Simulation summary

Mn3Co6Al2Sb in P-3m1 | PET-OMat-S (machine-learned potential) | cell volume per atom 12 Å³ per atom
full-Heusler TaFe2Al in Fm-3m | DFT (r2SCAN) | cell volume per atom 13 Å³ per atom
BaPd$_2$P$_2$ (barium palladium phosphide) in P4/mmm, no. 123 | DFT-PBE | cell volume per atom 21 Å³ per atom
Ti2PdZn in P4/mmm, -3% biaxial strain in the (001) plane | DFT (r2SCAN) | cell volume per atom 15 Å³ per atom
Ga4P3As in Amm2 | DFT-PBE | cell volume per atom 22 Å³ per atom
Zn-Bi compound ZnBi in Pbca, no. 61, +1.5% biaxial strain in the (001) plane | DFT-PBEsol | cell volume per atom 27 Å³ per atom; vs experimental value: unstrained ZnBi (P63mc): volume 33.44 Å³/atom (diffraction)
dhcp palladium | SevenNet-l3i5 (machine-learned potential) | cell volume per atom 15 Å³ per atom; vs experimental value: Pd (Fm-3m): volume 14.75 Å³/atom (diffraction)
ordered Sn$_{0.5}$GeSi$_{1.5}$N$_4$ in C2, no. 5, +2% biaxial strain in the (001) plane | SevenNet-l3i5 (machine-learned potential) | cell volume per atom 12 Å³ per atom
RbHg$_2$AsSe in I-4m2, no. 119 | DFT-PBEsol (remark: doubtful) | cell volume per atom 34 Å³ per atom
Ga$_2$AlAs$_3$ (gallium aluminum arsenide) in P3m1, no. 156, +2.4% biaxial strain in the (0001) plane | GFN1-xTB (tight binding) | cell volume per atom 24 Å³ per atom
GaTaCSn in P3m1, at 1.5 GPa | DFT-PBEsol | cell volume per atom 17 Å³ per atom
Hf$_2$NbCN$_2$ in Imm2, no. 44 | DFT (r2SCAN) | cell volume per atom 12 Å³ per atom
Co-Ni-Cu compound Co$_3$Ni$_4$Cu$_3$ in P3m1, no. 156, +1% biaxial strain in the (0001) plane | DFT (r2SCAN) | cell volume per atom 11 Å³ per atom
MoV$_3$O$_8$ (molybdenum vanadium oxide) in C2/m, no. 12, -1.5% biaxial strain in the (001) plane | DFT (r2SCAN) | cell volume per atom 10 Å³ per atom
ordered Na$_{0.5}$Li$_{0.5}$Te in P6$_3$/mmc, no. 194 | PET-OMat-S (machine-learned potential) | cell volume per atom 29 Å³ per atom
AlB$_2$N$_3$ in P6$_3$mc, no. 186, +1% biaxial strain in the (0001) plane | PET-MAD-S 1.6 (machine-learned potential) | cell volume per atom 8 Å³ per atom